Calculated properties

In3AlAs3Sb [Pmm2], S substituting for Sb, 1 in 4 | DFT-HSE06 | calculated width of the largest electronic gap close to E_F 0.507 eV | calculated occupied-unoccupied gap 0.000 eV
Ba3Si2As4 [#15], substitutional P impurity at the As site (PAs) (next to 2 Si), 1 in 16 | HISS | calculated width of the largest electronic gap close to E_F 1.526 eV | calculated occupied-unoccupied gap 1.526 eV
InAlPSb [P2221], Si substituting for Sb, 1 in 8 | DFT-HSE06 | calculated width of the largest electronic gap close to E_F 0.845 eV | calculated occupied-unoccupied gap 0.000 eV
AlCuSTe [#24] | DFT-HSE06 | calculated width of the largest electronic gap close to E_F 1.783 eV | calculated occupied-unoccupied gap 1.783 eV
Y2CoNiO6 [R-3], Mg substituting for Ni, 1 in 4 | DFT-HSE06 | calculated width of the largest electronic gap close to E_F 2.153 eV | calculated occupied-unoccupied gap 2.153 eV | net μ_spin per cell 10 μ_B | largest atomic spin magnetic moment 1.664 μ_B
iodine monochloride (ICl) [#8] | DFT (LDA) | calculated width of the largest electronic gap close to E_F 1.628 eV | calculated occupied-unoccupied gap 1.628 eV
Co4YNaO8 [#216], substitutional Pt impurity at the Co site (PtCo), 1 in 8 | DFT-HSE06 | calculated width of the largest electronic gap close to E_F 3.476 eV | calculated occupied-unoccupied gap 0.000 eV
CsLiFeS2 [Cmme], Br substituting for S, 1 in 12 | DFT-r2SCAN | calculated width of the largest electronic gap close to E_F 0.855 eV | calculated occupied-unoccupied gap 0.855 eV
NbSrNO2 [#99] | DFT-HSE06 | calculated width of the largest electronic gap close to E_F 3.243 eV | calculated occupied-unoccupied gap 3.243 eV; vs lab value: NbSrNO2 (alloy, I4/mcm): band gap = 1.9 eV (optical absorption edge)
InAg2BSe4 [#82], substitutional Ti impurity at the In site (TiIn), 1 in 4 | r2SCANh | calculated width of the largest electronic gap close to E_F 1.412 eV | calculated occupied-unoccupied gap 1.412 eV | net μ_spin per cell 1 μ_B | largest atomic spin magnetic moment 0.893 μ_B
YK3B2O6 [#58] | DD-RSH-CAM | calculated width of the largest electronic gap close to E_F 7.364 eV | calculated occupied-unoccupied gap 7.364 eV
Ga3In3As4Sb2 [#25], substitutional P impurity at the Sb site (PSb) (next to 4 In), 1 in 4 | r2SCAN+D3(BJ) | calculated width of the largest electronic gap close to E_F 0.202 eV | calculated occupied-unoccupied gap 0.202 eV
SnHfS4 [#12], substitutional Sb impurity at the Sn site (SbSn), 1 in 6 | r2SCAN+D3(BJ)-ATM | calculated width of the largest electronic gap close to E_F 0.236 eV | calculated occupied-unoccupied gap 0.000 eV
rhodium trifluoride (RhF3) [#227] | mTASK | calculated width of the largest electronic gap close to E_F 1.446 eV | calculated occupied-unoccupied gap 1.446 eV
barium azide (BaN6) [#11] | AM05 | calculated width of the largest electronic gap close to E_F 3.953 eV | calculated occupied-unoccupied gap 3.953 eV
Sr4N2HBr [R-3m], neutral Sr vacancy (3-fold site), 32-atom cell | Hartree-Fock (remark: doubtful) | calculated width of the largest electronic gap close to E_F 4.673 eV
elpasolite-type FeLiK2F6 [#225], neutral K vacancy (VK), 30-atom cell | DFT-HSE06 (remark: doubtful: the run may have ended in a false, metastable or unconverged electronic or spin state) | calculated width of the largest electronic gap close to E_F 3.437 eV | calculated occupied-unoccupied gap 0.000 eV | largest atomic spin magnetic moment 4.252 μ_B
ScMgNO [#123] | DFT (LDA) | calculated width of the largest electronic gap close to E_F 0.763 eV | calculated occupied-unoccupied gap 0.763 eV
GeBi2Sb2Te7 [#164], neutral Sb vacancy (VSb), 36-atom cell | DFT-HSE06 | calculated width of the largest electronic gap close to E_F 0.673 eV | calculated occupied-unoccupied gap 0.000 eV
zirconium molybdate (ZrMo2O8) [#12], substitutional Hf impurity at the Zr site (HfZr), 1 in 4 | MS1 (remark: doubtful: the cells may differ in a second way, such as a distortion that only some of them made, so their differences needn't come from the stated change) | calculated width of the largest electronic gap close to E_F 3.545 eV | calculated occupied-unoccupied gap 3.545 eV
ScTl2BiS4 [P2/m] | DFT-r2SCAN | calculated width of the largest electronic gap close to E_F 0.921 eV | calculated occupied-unoccupied gap 0.921 eV
SiGe [#115], substitutional Sb impurity at the Ge site (SbGe) (next to 4 Si), 1 in 32 | optB88-vdW | calculated width of the largest electronic gap close to E_F 0.485 eV | calculated occupied-unoccupied gap 0.000 eV; vs lab value: Si0.5Ge0.5 (alloy, amorphous): optical gap = 1.43 eV (film, hydrogenated a-Si,Ge:H, about 50 at.% Ge, magnetron sputtered, Tauc plot)
LuCaNaH6 [#174], neutral Ca antisite on the Lu site (CaLu), 54-atom cell | r2SCAN+D3(BJ) | calculated width of the largest electronic gap close to E_F 3.650 eV | calculated occupied-unoccupied gap 0.000 eV
CsAcSSe [R3m] | DD-RSH-CAM | calculated width of the largest electronic gap close to E_F 4.128 eV | calculated occupied-unoccupied gap 4.128 eV
Zn7SSe6 [#44], neutral S antisite on the Se site (SSe) (site 2 of 3), 28-atom cell | DD-r2SCANH | calculated width of the largest electronic gap close to E_F 2.758 eV | calculated occupied-unoccupied gap 2.758 eV
Ga2Ag2S3Te [#5], substitutional Ge impurity at the Ga site (GeGa), 1 in 8 | DFT-HSE06 | calculated width of the largest electronic gap close to E_F 1.075 eV | calculated occupied-unoccupied gap 0.000 eV
SiSn [#156] | LAK | calculated width of the largest electronic gap close to E_F 0.886 eV | calculated occupied-unoccupied gap 0.886 eV
BaIrSbO6 [P312] | mBEEF | calculated width of the largest electronic gap close to E_F 2.150 eV | calculated occupied-unoccupied gap 0.312 eV
NiAl5Ca4O13 [#1], close pair | r2SCAN+rVV10 (remark: doubtful: the cell isn't fully relaxed) | calculated width of the largest electronic gap close to E_F 1.594 eV | calculated occupied-unoccupied gap 1.594 eV
Cd3Mg2S2Se3 [#8], substitutional Be impurity at the Mg site (BeMg) (next to 1 S and 3 Se), 1 in 6 | BEEF-vdW | calculated width of the largest electronic gap close to E_F 1.159 eV | calculated occupied-unoccupied gap 1.159 eV
ScInZnSe3 [P21/m] | DFT-r2SCAN | calculated width of the largest electronic gap close to E_F 1.145 eV | calculated occupied-unoccupied gap 1.145 eV
HgZn3S4 [P-43m], Cl substituting for S, 25% Cl | DFT-r2SCAN | calculated width of the largest electronic gap close to E_F 1.091 eV | calculated occupied-unoccupied gap 0.000 eV